First-principles data

Ga2NAs (R3m, #160), 12 GPa
functional: SCAN
near-Fermi-level density of states (DOS, window half-width ≈ 0.2 eV): 0.104 states/eV per atom

Ba2PdO4 (Cmmm, #65)
functional: vdW-DF3-opt2
mean atomic volume: 19.7 Å3/atom

Lu2S2Te (Immm, #71)
functional: LC-ωPBE
theoretical Eg^dir: 7.519 eV

Ni3ZnAl2 (P4/mmm, #123)
functional: HISS
remark: without LO-TO splitting
top zone-centre optical mode: 348 cm^-1

LiGaSe2 (I-42d, #122)
functional: rev-vdW-DF2
mean atomic volume: 23.8 Å3/atom
experiment: LiGaSe2 (Pna21): volume 22.98 Å³/atom (diffraction)

SnGeBi2Te5 (R3m, #160), +0.8% uniaxial strain parallel to [1-100]
functional: rVV10
remark: without LO-TO splitting
top zone-centre optical mode: 160 cm^-1

Ba2CaAu (P4/mmm)
functional: PET-MAD-S 1.6 (machine-learned potential)
mean atomic volume: 42.1 Å3/atom

HfPbS3Te (P3m1), on the lattice of HfSnS3Te
functional: r2SCAN+rVV10
lowest optical phonon frequency at Γ (imaginary shown as negative): 18.72 cm^-1

La2PtAu (Amm2, #38)
functional: PBEsol
near-Fermi-level density of states (DOS, window half-width ≈ 0.2 eV): 0.814 states/eV per atom
mean Fermi speed: 4.602 10⁵ m/s
G_VRH: 17.56 GPa
Hill-averaged Young's modulus: 49.25 GPa
direction-averaged Drude plasma frequency: 4.806 eV
direction-averaged ρλ: 11.49 10⁻¹⁶ Ω m²

Li3Sc3Ag3Al2Ga (Imm2, #44), (001) biaxial strain, ε = -1%
functional: PBEsol
lowest optical phonon frequency at Γ (imaginary shown as negative): 78.39 cm^-1

Ga4Al3N7 (R3m, #160)
functional: HISS
CBM effective mass: 0.36 m₀

monoclinic Y2O3 (C2/m)
functional: r2SCAN
mean atomic volume: 13.8 Å3/atom
experiment: Y2O3 (Ia-3): volume 14.90 Å³/atom (295 K, diffraction)